Simulation summary

r²SCAN+D4 predicts that MoSb2O6 in Fmm2 has an average volume per atom of 14.2 A^3/atom. When MoSb2O6 (P-1) is measured, the volume is 14.04 Å³/atom (diffraction).
DFT-r2SCAN gives Pt4Ru4Sb in Cmmm an average volume per atom of 15.9 A^3/atom.
r²SCAN+rVV10 predicts that Ti2PSe2 in R-3m has an average volume per atom of 19.1 A^3/atom.
rev-vdW-DF2 gives Rb2N3I in P4/mbm an average volume per atom of 25.9 A^3/atom.
r²SCAN+rVV10 predicts that BaNaAs in Pnma has an average volume per atom of 29.6 A^3/atom.
DFT-r2SCAN gives ZnLi2Ge in Pmmn an average volume per atom of 14.7 A^3/atom. Experimentally, ZnLi2Ge (F-43m) has a volume of 14.28 Å³/atom (diffraction).
DFT-PBE gives OsReTiSi in F-43m an average volume per atom of 14.0 A^3/atom.
r²SCAN+D4 gives NbBr2Cl2 in Cm an average volume per atom of 27.7 A^3/atom.
DFT-r2SCAN predicts that Al2SiCN2 in P3m1 has an average volume per atom of 10.4 A^3/atom.
DFT-r2SCAN gives Mo2Ni3Ir3 in P-6m2 an average volume per atom of 13.2 A^3/atom.
r²SCAN+rVV10 predicts that AuSbTe in P3m1 has an average volume per atom of 25.2 A^3/atom.
r²SCAN+U+rVV10 gives Rb2CuMnCl6 in C2/m an average volume per atom of 25.4 A^3/atom.
r²SCAN+rVV10 predicts that U2MnO6 in Immm has an average volume per atom of 12.2 A^3/atom.
DFT-PBE predicts that β-Li3AsO4 has an average volume per atom of 10.8 A^3/atom.
r²SCAN+rVV10 predicts that Bi2YLiK2 in Pmc2_1 has an average volume per atom of 33.9 A^3/atom.
DFT-r2SCAN gives gamma-InSe in R3m an average volume per atom of 30.8 A^3/atom.